titanium tantalum niobium nitride (TiTaNb<sub>2</sub>N<sub>4</sub>) in P3m1 by PET-MAD-S 1.6 (machine-learned potential) (remark: without LO-TO splitting) -> highest optical phonon frequency at Γ 687 cm⁻¹
Cu3Au-type PaIr<sub>3</sub>, (001) plane strained biaxially by +2.4%, remaining dimensions unchanged by r2SCAN (remark: without LO-TO splitting) -> highest optical phonon frequency at Γ 148 cm⁻¹
PtS<sub>2</sub> (platinum disulphide) in P-3m1 by LDA (remark: without LO-TO splitting) -> highest optical phonon frequency at Γ 330 cm⁻¹; vs expt.: PtS2 (P-3m1): highest zone-centre phonon 343 cm⁻¹ (film, Raman)
Al<sub>3</sub>NP<sub>2</sub> in I-4m2 by PBE (remark: without LO-TO splitting) -> highest optical phonon frequency at Γ 526 cm⁻¹
C (carbon), two-dimensional (2D) nanosheet, both in-plane lattice constants changed by +1.2% by PBEsol (remark: without LO-TO splitting) -> highest optical phonon frequency at Γ 1510 cm⁻¹
InTe (indium(II) telluride), two-dimensional (2D) nanosheet by PBEsol (remark: without LO-TO splitting) -> highest optical phonon frequency at Γ 204 cm⁻¹
SnSiO4 in Cmmm, +1% biaxial strain in the (001) plane by rigid-ion Morse (force field) (remark: without LO-TO splitting) -> highest optical phonon frequency at Γ 917 cm⁻¹
Pb3ZrTi2O9 in Pm by SevenNet-l3i5 (machine-learned potential) (remark: without LO-TO splitting) -> highest optical phonon frequency at Γ 805 cm⁻¹